Calculated properties

| formula | space group | case | functional | average volume per atom [Å³ per atom] | experimental value |
|---|---|---|---|---|---|
| Hf$_2$NbCN$_2$ | I4mm | - | DFT (PBEsol) | 11.3 | - |
| Zr$_3$N | R-3c | - | r2SCAN meta-GGA | 18.2 | - |
| β-silicon nitride | - | - | PET-OMat-S (machine-learned potential) | 10.6 | volume = 10.40 Å³/atom (295 K, diffraction) |
| MnFe | P4/mmm | -3% isotropic strain within the (100) plane | MEAM (force field) | 11.8 | - |
| GaAlP2 | R3m | -3% biaxial strain in the (0001) plane | r2SCAN+D3(BJ) | 19.4 | - |
| ScInGa$_2$O$_6$ | R3 | R3 ordering, 75% unlike pairs | DFT (PBEsol) | 10.9 | - |
| AgLiZnS$_2$ | I-4m2 | - | SevenNet-0 (machine-learned potential) | 18.2 | - |
| dhcp palladium | - | - | SevenNet-0 (machine-learned potential) | 15.5 | Pd (Fm-3m): volume = 14.75 Å³/atom (diffraction) |